First-principles data

Cs<sub>2</sub>KCd<sub>3</sub> (P6<sub>3</sub>/mmc) | r²SCAN | calculated band gap 0.00 eV
K<sub>3</sub>W<sub>2</sub>Cl<sub>9</sub> (R3) | r2SCAN+U | average volume per atom 27.6 Å3/atom [experiment: K3W2Cl9 (P63/m): volume = 25.86 Å³/atom (diffraction)]
CaO<sub>2</sub> (P6<sub>3</sub>/mmc) | optB86b-vdW | volumetric mass density 2.88 g/cc | energy above the convex hull of competing phases 182 meV atom⁻¹ [experiment: CaO2 (I4/mmm): density = 3.23 g/cm³]
Pd3Tl3S2 (P-3m1) | r²SCAN | average volume per atom 28.0 Å3/atom